First-principles data

Be1 Se3 Zn2 [#44] | hybrid DFT (HSE06) | computed energy band gap 3.11 eV
solid hydrogen peroxide (HO) [P41212] | rVV10 | computed energy band gap 4.32 eV
Ba1 Ca1 S4 Si1 [#11] | GW (G₀W₀@r2SCAN) | computed energy band gap 4.47 eV
La3 S6 Y1 [#156], (11-20) in-plane biaxial strain of -0.5% | r2SCAN50 | computed energy band gap 5.47 eV
CaAg2Ga [R-3m] | hybrid DFT (HSE06) | computed energy band gap 0.00 eV
As1 Cs1 P2 Zn4 [#123], constrained to the CsCd4P2As lattice | r2SCAN+D3(BJ) | computed energy band gap 0.00 eV
Mg1 Se2 Sn1 [#186] | HISS+SOC | computed energy band gap 1.53 eV
ordered Hf0.5Zr0.5O2 [#59], strained +0.75% in shear between [010] and [100] | DFT (LDA) | computed energy band gap 4.11 eV
Hg2Zn4S5Se [R3m] | CAM-B3LYP | computed energy band gap 4.09 eV
Co8 N1 [#225], constrained to the Mn8N lattice | HISS (remark: doubtful: the cell isn't fully relaxed) | computed energy band gap 0.00 eV
In5 Sb3 Sn1 Te1 [#1] | r2SCAN+D3(BJ)-ATM (remark: doubtful: so small a gap may close between the k-points) | computed energy band gap 0.07 eV
Hf1 Ti2 Zn3 [#123] | N12-SX | computed energy band gap 0.00 eV
Ta3Mo2Rh [P4/mmm] | rev-vdW-DF2 | computed energy band gap 0.00 eV
litharge (lead(II) oxide), -3% uniaxial strain parallel to [001] | DFT (LDA) | computed energy band gap 1.09 eV [lab value: unstrained PbO (P4/nmm): band gap = 1.94 eV (300 K, optical absorption)]
La4SeO [Cm] | hybrid DFT (HSE06) | computed energy band gap 0.00 eV
Cu1 Mo2 Rh1 [#47] | HISS | computed energy band gap 0.00 eV
ordered Sn0.5Ge2.5N4 [#216] | HISS | computed energy band gap 3.88 eV
Be2PN3 [Cmc21] | HISS | computed energy band gap 7.11 eV
La2 Ni1 Pd1 Sb2 [#187] | hybrid DFT (HSE06) | computed energy band gap 0.00 eV
Ag1 Cu1 Se4 Si1 Zn1 [#82], (100) in-plane biaxial strain of -0.5% | DFT (PBEsol) | computed energy band gap 0.25 eV
LaAu2Zn2 [Fmmm] | hybrid DFT (HSE06) | computed energy band gap 0.00 eV
Mg2 Nb1 O3 [#12] | hybrid DFT (HSE06) (remark: doubtful: a missing or small moment may come from starting with too little spin, or none) | computed energy band gap 0.00 eV
Al1 Hf2 Zr1 [#123] | HISS | computed energy band gap 0.00 eV
CrSiTe3 (chromium silicon telluride) [#148], +1.6% uniaxial strain parallel to [1-100] | HSE06+D3(BJ) | computed energy band gap 0.83 eV [lab value: unstrained CrSiTe3 (layered rhombohedral R-3): band gap = 0.4 eV (single crystal, 300 K, UV-visible absorption)]
Bi1 Lu2 O6 Sb1 [#146], (0001) in-plane biaxial strain of +1% | SCAN0 | computed energy band gap 5.03 eV
Ba3 Cl2 I1 P3 Sr3 [#8], (001) in-plane biaxial strain of -1.2% | hybrid DFT (HSE06) | computed energy band gap 2.10 eV
Al1 Ir3 Ti2 [#123] | HISS | computed energy band gap 0.00 eV
Al1 Pt1 Sc1 [#189] | DFT (r2SCAN) | computed energy band gap 0.00 eV
LiZrRuBi [F-43m] | hybrid DFT (HSE06) | computed energy band gap 1.27 eV
Ga2 P1 Ti6 [#189] | hybrid DFT (HSE06) | computed energy band gap 0.00 eV
ScMo5 [C2/m], +0.75% biaxial strain in the (001) plane | HSEsol | computed energy band gap 0.00 eV
Cl2 I2 Pb1 Sr1 [#2] | LDA (VWN) | computed energy band gap 2.81 eV